{"formula": "KNi2Se2", "sg": "I4/mmm", "xc": "the learned potential PET-OMATPES", "height above the crystal of the lowest other structure found, in a learned potential at its own relaxed structures [meV per atom]": 15}
{"formula": "iron trichloride", "sg": "Pnnm", "xc": "r2SCAN+rVV10", "density [g/cm³]": 3.17, "energy above competing phases [meV/atom]": 33, "cohesive energy [eV/atom]": 3.34, "measured": "FeCl3 (R-3): cohesive energy = 3.05 eV per atom (heats of formation); FeCl3 (molysite, R-3): density = 2.9 g/cm³ (measured specific gravity)"}
{"formula": "Os4Be2Si3", "sg": "Amm2", "xc": "DFT (r2SCAN)", "density [g/cm³]": 13.52, "energy above competing phases [meV/atom]": 45, "cohesive energy [eV/atom]": 6.39, "states at Fermi level [per eV per atom]": 0.35}
{"formula": "Tc2TiBa3O9", "sg": "Amm2", "xc": "DFT (r2SCAN)", "net moment [μB per atom]": 0.00}
{"formula": "palladous bromide", "sg": "P2_1/c", "xc": "r2SCAN+rVV10", "volume [Å³ per atom]": 25.3, "measured": "PdBr2 (C2/c): volume = 27.39 Å³/atom (diffraction)"}
{"formula": "FeUB2", "sg": "Pnma", "xc": "DFT (r2SCAN)", "energy of formation [eV per atom]": -0.30}
{"formula": "Cs4BiH", "sg": "Cmc21", "xc": "hybrid DFT (HSE06)", "calculated least direct gap [eV]": 1.30}
{"formula": "KTaSiS5", "sg": "P-1", "xc": "r2SCAN+rVV10", "calculated least direct gap [eV]": 1.03}
{"formula": "calcium monoselenide", "sg": "P6_3/mmc", "xc": "HSE06 under pressure (with r2SCAN's cells and pressures)", "least direct HSE06 gap's slope with the logarithm of the volume [eV]": 0.81}
{"formula": "CsCrIBr2", "sg": "P4/mmm", "xc": "r2SCAN+U+rVV10", "density [g/cm³]": 4.84, "energy above competing phases [meV/atom]": 40, "states at Fermi level [per eV per atom]": 0.17}
{"formula": "Cu9Ni3Li4", "sg": "R32", "xc": "DFT (r2SCAN)", "density [g/cm³]": 7.06, "energy above competing phases [meV/atom]": 23, "cohesive energy [eV/atom]": 3.44, "states at Fermi level [per eV per atom]": 0.31}
{"formula": "gadolinium sesquioxide", "sg": "Pnma", "xc": "DFT (r2SCAN)", "net moment [μB per atom]": 0.00}